DFT results

## monoclinic B5Hf2Nb4 in #5
PBE results
electronic density of states near the Fermi level (within about 0.4 eV): 0.370 states/eV per atom

## orthorhombic F4Pt(110) surface in #43, d_slab = 13.5 Å
PBE results
work function: 8.3 eV

## monoclinic AsNNb2 in #7
PBE results
atomic volume: 16 Å³/atom

## Sb2SeTe2 in R3m, sheet, 3 layers
LDA results
remark: doubtful: the gap is so narrow that the bands may be crossed or inverted
theoretical electronic band gap: 0.1 eV
experimental value: bulk Sb2SeTe2 (R-3m): band gap 0.34 eV (296 K, optical transmission)

## Na2ZrMoO6 in R3
MACE-MPA-0 (machine-learned potential) results
G_Hill: 54.57 GPa
isotropic Young's modulus in the Voigt–Reuss–Hill (VRH) scheme: 138.5 GPa
c11: 190.1 GPa
c12: 62.20 GPa
c13: 63.58 GPa
c33: 146.7 GPa

## monoclinic Al2As6Ga5P in #8, Te on the As site (site 5 of 6), 1 in every 18 substituted
PET-OMat-S (machine-learned potential) results
substitution energy E_sub: 0.5 eV

## BiSbTe3, 2D sheet
PBE results
E_vac − E_VBM: 5.2 eV

## GeNi2Si, film, in (001) orientation,, approximately 12 Å thick, indexed in the ordered unit cell, with Sn on the outermost Ge sites
WC results
electronic density of states near the Fermi level (within about 0.2 eV): 0.427 states/eV per atom

## monoclinic AuIn2Sn2 in #12
PBE results
electronic density of states near the Fermi level (within about 0.2 eV): 0.439 states/eV per atom

## Nb2PdS6, 2D sheet
PBE results
formation enthalpy: -0.8 eV/atom

## tetragonal FeGa3(001) surface in #136, d_slab = 13.1 Å
PBE results
remark: doubtful
work function: 4.4 eV

## monoclinic PtSe3TeTi in #8, 2D sheet, 1L
PBE+D3(BJ) results
⟨dNN⟩: 2.511 angstrom
vertical height h between the lowest and highest atoms: 3.423 angstrom
a: 3.621 angstrom
lattice parameter b: 6.054 angstrom

## triclinic CNNbTi in #2, neutral Ti-on-Nb antisite defect, 32-atom supercell, referenced to the pure elements
PET-MAD-S 1.6 (machine-learned potential) results
energy of formation: -1.2 eV

## orthorhombic AlGaP2(100) surface in #31, d_slab = 7.7 Å
PBEsol results
CBM depth below vacuum: 3.9 eV

## orthorhombic MgO8Zn7 in #38, Al on the Zn site (site 3 of 4), 1 in every 14 substituted
r2SCAN+D3(BJ)-ATM results
remark: doubtful: it includes the strain energy of another functional's geometry
substitution energy E_sub: -2.7 eV

## TiNbN2 in Pmm2, C substituting for N (next to 4 Nb and 2 Ti), 25% C
PBE results
a: 2.792 angstrom
lattice parameter b: 2.963 angstrom
c lattice constant: 5.124 angstrom
average distance from the dopant site to its 6 nearest neighbors: 2.216 angstrom
relative change in mean atomic volume: 1.956 %

## rhombohedral CHfNNb in #160, neutral vacant N site, 28-atom supercell, referenced to the pure elements
LAK results
remark: doubtful: it includes the strain energy of another functional's geometry
energy of formation: 2.5 eV

## monoclinic CN3Zr4(010) surface in #12, d_slab = 4.8 Å
PBEsol results
surface energy per unit area: 2.9 J/m2

## tetragonal As2In6P3Sb in #115, neutral As-on-In antisite defect (site 1 of 3), 24-atom supercell, referenced to the pure elements
LDA results
remark: doubtful: it includes the strain energy of another functional's geometry
energy of formation: 1.8 eV

## ScInN2 in P3m1, (11-20) surface, 8.9 Å film
PBEsol results
remark: doubtful: it includes the strain energy of another functional's geometry
surface energy per unit area: 1.5 J/m2

## orthorhombic ClIn(001) surface in #63, d_slab = 6.7 Å
rSCAN results
remark: doubtful: it includes the strain energy of another functional's geometry
surface energy per unit area: 0.2 J/m2

## trigonal GeSbScSe5Sn in #156
LDA results
remark: doubtful: it includes the strain energy of another functional's geometry
formation enthalpy: -0.6 eV/atom

## hexagonal CoMn(11-20) surface in #187, d_slab = 8.5 Å
PBE results
remark: doubtful
work function: 4.4 eV

## zinc-blende GeSn(110) surface, 8.6 Å thick hydrogen-passivated film
PBE+SOC results
theoretical Eg (direct): 0.784 eV